Formula	Symmetry	Theory	Theoretical band gap [eV]	measured
rock-salt SrS	Fm-3m	GGA-PBEsol	2.38	band gap 4.1 eV